{"formula": "PbSn2Se3", "sg": "P-3m1", "xc": "r2SCAN", "remark": "doubtful: it includes the strain energy of another functional's geometry", "heat of formation [eV atom⁻¹]": -0.51}
{"formula": "monoclinic MoSTe", "sg": "Cm", "case": "nanosheet, 1-layer", "xc": "PBE+D3(BJ)", "cleaving energy [J m-2]": 0.51}
{"formula": "monoclinic ZrHfGe₄Si₂O₁₆", "sg": "C2/m", "xc": "SevenNet-l3i5 (machine-learned potential)", "average volume per atom [Å^3/atom]": 10.0}
{"formula": "monoclinic Pb₃MgI₈", "sg": "P2/m", "case": "neutral Hᵢ defect, calculated in a cell of 24 atoms", "xc": "PBE+D3(BJ)", "net spin magnetization integrated over the cell [μ_B]": 1, "highest spin moment of any atom [μ_B]": 0.167}
{"formula": "C14 ScMn2", "sg": "P63/mmc", "case": "(10-10) surface, 8.4 Å film", "xc": "PBEsol", "remark": "doubtful", "DOS within ~0.2 eV of EF [states/eV per atom]": 0.947}
{"formula": "orthorhombic PbSe", "sg": "Cmcm", "case": "nanosheet, N = 3 layers", "xc": "rev-vdW-DF2", "calculated electronic band gap [eV]": 0.96, "measured": "bulk PbSe (cubic, Fm-3m): band gap = 0.27 eV (300 K)"}
{"formula": "α-quartz SiO2", "sg": "P3221", "case": "(0001) surface, 7.3 Å film", "xc": "LDA", "E_vac − E_CBM [eV]": 5.02, "measured": "SiO2 (phase not stated): electron affinity = 0.9 eV"}
{"formula": "(100) C11b AlCr₂ surface", "case": "7.3 Å thick", "xc": "RPBE", "remark": "doubtful: it includes the strain energy of another functional's geometry", "specific surface energy [J m-2]": 2.66}
{"formula": "CuAu-ordered In₀.₅Al₀.₅As", "sg": "P4̄m2", "case": "neutral v_As defect, calculated in a cell of 32 atoms", "xc": "PBEsol", "mean outward relaxation of the nearest neighbours around the defect [Å]": -0.202, "maximum host-atom displacement [Å]": 0.562}
{"formula": "(100) orthorhombic ZrHfN surface", "sg": "Pmn2₁", "case": "8.1 Å thick", "xc": "r2SCAN", "remark": "doubtful: it includes the strain energy of another functional's geometry", "specific surface energy [J m-2]": 2.47}
{"formula": "(100) CrB-type CaSi surface", "case": "11.2 Å thick", "xc": "LDA", "work function [eV]": 3.67}
{"formula": "Mo3S4Se2", "sg": "Cm", "case": "sheet, 2 layers", "xc": "r2SCAN", "effective mass of electrons [mₑ]": 0.52}
{"formula": "(112̄0) hexagonal ordered Ta₀.₅Nb₀.₅C surface", "sg": "P6̄m2", "case": "5.5 Å thick", "xc": "RPBE", "remark": "doubtful: it includes the strain energy of another functional's geometry", "specific surface energy [J m-2]": 1.90}
{"formula": "(112̄0) trigonal ordered In₀.₅Ga₀.₅As surface", "sg": "P3m1", "case": "8.4 Å thick", "xc": "PBE", "calculated electronic band gap [eV]": 1.11, "measured": "bulk In0.5Ga0.5As (alloy, F-43m): band gap = 0.81 eV"}
{"formula": "CsCl-type LiAg", "xc": "PBEsol", "average volume per atom [Å^3/atom]": 15.2, "measured": "volume = 15.90 Å³/atom (diffraction)"}
{"formula": "zinc-blende GaP", "sg": "F-43m", "case": "(110) surface, 9.7 Å film", "xc": "r2SCAN", "E_vac − E_CBM [eV]": 4.31, "measured": "electron affinity = 3.74 eV ((110) face, photoemission ionisation energy less the band gap)"}